{"compound": "InGaNAs", "space_group": "Pmc21, No. 26", "method": "HSE06", "calculated lowest direct bandgap [eV]": 0.381}
{"compound": "SrTiO3", "space_group": "R-3, No. 148", "system": "(10-11) facet, 17.8 Å thick film", "method": "MS0", "calculated lowest direct bandgap [eV]": 3.844, "experiment": "bulk SrTiO3 (cubic perovskite): smallest direct gap = 3.75 eV (Γ-Γ)"}
{"compound": "SrCoRuGe2", "space_group": "I-4m2", "system": "(100) surface, 8.2 Å film", "method": "r2SCAN", "calculated lowest direct bandgap [eV]": 0.205}
{"compound": "Sr3V2O8", "space_group": "C2, No. 5", "method": "r2SCAN-L", "calculated lowest direct bandgap [eV]": 3.914, "experiment": "Sr3V2O8 (rhombohedral, R-3m): optical gap = 3.85 eV (fundamental absorption boundary, optical absorption)"}
{"compound": "Sr2PdO3", "space_group": "Immm", "method": "r2SCAN", "calculated lowest direct bandgap [eV]": 0.888}
{"compound": "Tl2ZrBr6", "space_group": "R-3, No. 148", "system": "nanosheet, 1L", "method": "HSE06", "calculated lowest direct bandgap [eV]": 3.789}
{"compound": "Hf2TiO6", "space_group": "P42/mnm, No. 136", "system": "(001) facet, 4.7 Å thick film", "method": "HISS", "calculated lowest direct bandgap [eV]": 4.028}
{"compound": "Ba2CaWO6", "space_group": "C2/m, No. 12", "system": "(010) facet, 8.8 Å thick film", "method": "HSE06", "calculated lowest direct bandgap [eV]": 3.678, "experiment": "bulk Ba2CaWO6 (I4/m): band gap = 3.6 eV (powder, diffuse reflectance)"}
{"compound": "half-Heusler ScNiSb", "system": "(110) facet, 12.8 Å thick film", "method": "PBEsol", "remark": "doubtful: the gap is so narrow that the bands may be crossed or inverted", "calculated lowest direct bandgap [eV]": 0.139}
{"compound": "ordered ZnS0.25Se0.75", "space_group": "P3m1, No. 156", "system": "(11-20) facet, 7.9 Å thick film", "method": "HISS", "calculated lowest direct bandgap [eV]": 3.716}
{"compound": "scheelite LiLuF4", "system": "(101) facet, 9.2 Å thick film", "method": "HISS+SOC", "calculated lowest direct bandgap [eV]": 9.428, "experiment": "bulk LiLuF4 (scheelite, I41/a): band gap = 11.0 eV"}
{"compound": "MgZn2Se2Te", "space_group": "Imm2, No. 44", "method": "LDA", "calculated lowest direct bandgap [eV]": 1.087}